* Cu3Au-type TiPt3(111) surface, 4.5 Å film: DFT (PBEsol) mean nearest-neighbor separation 2.572 angstrom, film thickness t from the outermost nuclear positions 2.301 angstrom, minimum nearest-neighbour distance 2.572 angstrom
* TaGeC2(10-10) surface (#186), 5.6 Å film: r2SCAN+rVV10 (remark: doubtful: it includes the strain energy of another functional's geometry) surface formation energy 1.90 J/m2
* Sc4Ir7Si6 (Im-3m), Hf substituting for Sc, 1 in 8: DFT-LDA (remark: doubtful: it includes the strain energy of another functional's geometry) substitutional energy 0.10 eV
* fcc Ru: DFT (PBE) mean density of states in a window of roughly ±0.4 eV centred on EF 1.053 states/eV per atom
* MoSeTe (Cm), sheet, 1 layer: HSE06@PBE theoretical bandgap 1.85 eV
* CdSb (Pbca), (010) surface, 12.2 Å film: vdW-DF-cx theoretical lowest direct band-gap energy E_dir 0.677 eV
* Th2S3-type Ti2O3 (Pnma), (001) surface, 4.1 Å film: AM05 (remark: doubtful: it includes the strain energy of another functional's geometry) surface formation energy 1.92 J/m2
* θ-Al2O3(100) surface, 5.8 Å film: DFT (PBEsol) electron affinity χ 2.94 eV [expt.: Al2O3 (phase not stated): electron affinity = 1.35 eV]
* HfTiS2Se2 (#10), Ti_i^{0}, 24-atom cell, from the pure elements: DFT-LDA (remark: doubtful: it includes the strain energy of another functional's geometry) formation enthalpy -2.33 eV
* NbSe2, P_Se in a sheet, under +0.5% of biaxial strain in its plane, 4.17% P: DFT (PBEsol) mean density of states in a window of roughly ±0.4 eV centred on EF 0.584 states/eV per atom
* AgSbS3 (C2/m): PET-MAD-S 1.6 (machine-learned potential) Hill shear modulus 7.53 GPa, Young's modulus E in the Hill approximation 19.31 GPa, max. Γ phonon freq. (computed cell) 405.5 cm^-1, Poisson's ratio νH in the Hill approximation 0.283, speed of sound (longitudinal, polycrystalline) 2.429 km/s, transverse sound velocity vt of the polycrystalline aggregate 1.337 km/s
* MgZnO2(11-20) surface (#160), 4.8 Å film: HSE03 theoretical bandgap 3.31 eV [expt.: MgZnO2 (alloy, P63mc): band gap = 4.5 eV (film)]
* Cs2KAgF6 (Fm-3m), Ba substituting for K, 1 in 4: DFT (PBEsol) (remark: doubtful: the average over energy may be far from the value at the Fermi level itself, and can even change the other way) mean density of states in a window of roughly ±0.4 eV centred on EF 0.518 states/eV per atom
* VCoNiSi3(11-20) surface (#160), 5.7 Å film: DFT (PBE) theoretical bandgap 0.00 eV
* BiSbSeTe2 (#12), free-standing 2D crystal, 2 layers: r2SCAN+D3(BJ) direction-averaged hole mass mh (harmonic mean) 0.420 m_0
* LaY5Ta2O14 (#12): DFT (PBEsol) direction-averaged hole mass mh (harmonic mean) 1.953 m_0